PET-OMat-S (machine-learned potential) run on K (space group Im-3m) finished: V/N = 72.9 Å^3/atom [experimental value: volume 75.62 Å³/atom (diffraction)]
RPBE run on Li2AgAl (space group Fm-3m) finished: V/N = 16.2 Å^3/atom [experimental value: Li2AgAl (F-43m): volume 16.00 Å³/atom (diffraction)]
r2SCAN+rVV10 run on B2NP (space group P-6m2), at 6 GPa finished: V/N = 11.5 Å^3/atom
rigid-ion Morse (force field) run on orthorhombic perovskite BaTiO3, P = 6 GPa (remark: doubtful) finished: V/N = 12.4 Å^3/atom [experimental value: BaTiO3 (Amm2) at ambient pressure: volume 12.85 Å³/atom (diffraction)]
GGA-PBEsol run on Ta2O5 (space group I4/mmm) finished: V/N = 18.8 Å^3/atom [experimental value: Ta2O5 (Pmmm): volume 12.73 Å³/atom (diffraction)]
MACE-MPA-0 (machine-learned potential) run on Fe14CoNi (space group Cmmm) finished: V/N = 11.8 Å^3/atom
r²SCAN run on Th2Ge (space group I4/mcm) finished: V/N = 28.0 Å^3/atom
GGA-PBEsol run on TaTiRu2 (space group P4/mmm), biaxially strained by -3% in the (100) plane finished: V/N = 14.5 Å^3/atom